Sr<sub>2</sub>SnTiO<sub>6</sub> (Amm2) was studied in DFT (PBE), where its enthalpy of formation equals -2.64 eV/atom.

Within r2SCAN meta-GGA, Sn3PtS7Se (R3m) (remark: doubtful: it includes the strain energy of another functional's geometry) is found to have an enthalpy of formation of -0.50 eV/atom.

Within DFT (PBE), Mg<sub>2</sub>Hg<sub>2</sub>S<sub>3</sub>Se (P3m1) is found to have an enthalpy of formation of -0.82 eV/atom.

Ba<sub>2</sub>BiNbO<sub>6</sub> (Fm-3m) was studied in MACE-MPA-0 (machine-learned potential), where its enthalpy of formation equals -2.57 eV/atom.

When CdSiO3 (phase not stated) is measured, the formation enthalpy is -283.9 kcal/mol (298 K). CdSiO<sub>3</sub> (cadmium metasilicate) (R32) was studied in DFT (PBE), where its enthalpy of formation equals -1.78 eV/atom.

Experiment gives HfSiO4 (I41/amd) a formation enthalpy of -2050 kJ/mol (powder, 298 K, drop solution calorimetry). Within MACE-MPA-0 (machine-learned potential), HfSiO<sub>4</sub> (hafnium orthosilicate) (R-3m) is found to have an enthalpy of formation of -3.20 eV/atom.

GeSi<sub>11</sub> (Cm) was studied in r2SCAN meta-GGA (remark: doubtful: it includes the strain energy of another functional's geometry), where its enthalpy of formation equals 0.01 eV/atom.

Within RPBE, Ga<sub>2</sub>LuAlO<sub>6</sub> (R3) (remark: doubtful: it includes the strain energy of another functional's geometry) is found to have an enthalpy of formation of -2.26 eV/atom.

Ba<sub>2</sub>AlTaO<sub>6</sub> (barium aluminum tantalate) (Fm-3m) was studied in DFT (PBE) (remark: doubtful: it includes the strain energy of another functional's geometry), where its enthalpy of formation equals -3.08 eV/atom.

AlBN<sub>2</sub> (Cm) was studied in DFT-LDA (remark: doubtful: it includes the strain energy of another functional's geometry), where its enthalpy of formation equals -1.19 eV/atom.

Within DFT (PBE), PtPdGeSi (Pm) (remark: doubtful: it includes the strain energy of another functional's geometry) is found to have an enthalpy of formation of -0.51 eV/atom.

Hg<sub>2</sub>CrGe<sub>2</sub> (Imm2) was studied in DFT (PBEsol), where its enthalpy of formation equals 0.37 eV/atom.